Simulation summary

r2SCAN+rVV10 predicts that rhombohedral ThOBr (space group #166) has a V/N of 23.7 A^3/atom.
r2SCAN+rVV10 gives C22H24La2O16 (space group P-1) a V/N of 10.3 A^3/atom.
r2SCAN+rVV10 predicts that Y2FeCo (space group R3m) has a V/N of 22.4 A^3/atom.
DFT-r2SCAN gives a statistically disordered mixed crystal of La₁.₂₅Y₀.₇₅O₃ (space group #206) a V/N of 17.1 A^3/atom.
DFT-r2SCAN predicts that orthorhombic Ba₃AlGe₂ (space group #62) has a V/N of 34.7 A^3/atom.
DFT-r2SCAN predicts that monoclinic Ti₂Ir₂BiAs (space group #6) has a V/N of 18.8 A^3/atom.
DFT-r2SCAN predicts that wurtzite-stannite copper cadmium germanium sulfide has a V/N of 19.8 A^3/atom. When it is measured, the volume is 19.85 Å³/atom (diffraction).
r2SCAN+rVV10 gives monoclinic Sn₄Se₃S (space group #6) a V/N of 26.6 A^3/atom.
DFT-r2SCAN gives a statistically disordered mixed crystal of LaPd₁.₅Cu₀.₅Si₂ (space group #139) a V/N of 18.0 A^3/atom.
DFT-r2SCAN predicts that a statistically disordered mixed crystal of La₃Ir₀.₅Ta₀.₅O₇ (space group #63) has a V/N of 14.8 A^3/atom.
DFT-r2SCAN predicts that NbV2O7 (space group Pa-3) has a V/N of 16.7 A^3/atom.
DFT-r2SCAN gives a statistically disordered mixed crystal of BeSe₀.₅₀₈Te₀.₄₉₂ (space group #216) a V/N of 19.8 A^3/atom.
DFT-r2SCAN predicts that orthorhombic zinc germanium dinitride has a V/N of 11.3 A^3/atom. As measured, ZnGeN2 (Pna21) has a volume of 11.40 Å³/atom (diffraction).
DFT-r2SCAN gives a statistically disordered mixed crystal of Y₅Ge₂Sn₂ (space group #64) (remark: The cell didn't keep the structure that is given, since it was strained by 5%, so its values are those of a distorted form) a V/N of 26.4 A^3/atom.
r2SCAN+rVV10 gives monoclinic Ba₅SiO₄Br₆ (barium bromosilicate) (space group #15) a V/N of 26.7 A^3/atom.
DFT-r2SCAN predicts that a statistically disordered mixed crystal of Pd₂Si₀.₇₆₂As₀.₂₃₈ (space group #189) has a V/N of 14.4 A^3/atom.